{"formula": "NiTi", "sg": "P-3, no. 147", "xc": "r²SCAN", "volume [Å3/atom]": 13.3, "experimental value": "volume = 13.66 Å³/atom (diffraction)"}